r2SCAN+rVV10 run on TaIr2 (space group P2/m) finished: V/N = 15.1 A^3/atom
DFT-HSE06 run on phi-AgIn2 (space group I4/mcm), -4.5% biaxial strain parallel to (110) finished: V/N = 21.8 A^3/atom; vs experiment: unstrained AgIn2 (I4/mcm): volume = 22.17 Å³/atom (diffraction)
PET-OMAD-S (machine-learned potential) run on ZnO (zinc(II) oxide) (space group F-43m) finished: V/N = 11.8 A^3/atom; vs experiment: ZnO (P63mc): volume = 11.90 Å³/atom (293 K, diffraction)
DFT-PBEsol run on Si3C (space group P3m1), 10 GPa finished: V/N = 13.2 A^3/atom
DFT-PBEsol run on PrFeSi (space group P4/nmm) finished: V/N = 17.5 A^3/atom
vdW-DF3-opt2 run on titania(B) (space group C2/m) finished: V/N = 11.9 A^3/atom; vs experiment: TiO2 (P42/mnm): volume = 10.41 Å³/atom (diffraction)
SevenNet-0+D3(BJ) (machine-learned potential) run on Cd2HgSeS2 (space group Imm2) finished: V/N = 26.6 A^3/atom
SevenNet-0 (machine-learned potential) run on AuCrO2 (space group R-3m) (remark: not the ground state) finished: V/N = 12.7 A^3/atom
r2SCAN+D3(BJ) run on BNbO4 (space group F-43m), +1% biaxial strain in the (001) plane finished: V/N = 18.3 A^3/atom; vs experiment: unstrained BNbO4 (I41/amd): volume = 8.81 Å³/atom (diffraction)
DFT-HSE06 run on Ge3Si5 (space group R3m) finished: V/N = 21.1 A^3/atom
PET-OMAD-S (machine-learned potential) run on YSc2Al3N6 (space group P3m1) finished: V/N = 10.2 A^3/atom
optPBE-vdW run on FeSi-type PtAl, +1.6% biaxial strain parallel to (111) finished: V/N = 15.2 A^3/atom
rMS-RPBEl run on InAl3As2P2 (space group P3m1) finished: V/N = 23.5 A^3/atom
DFT-r2SCAN run on cubic strontium ferrate(IV) finished: V/N = 11.2 A^3/atom
r2SCAN+SOC run on TiNb2Si6 (space group C222) finished: V/N = 14.4 A^3/atom
r2SCAN+D3(BJ) run on HfSnSe4 (space group C2/m) finished: V/N = 26.0 A^3/atom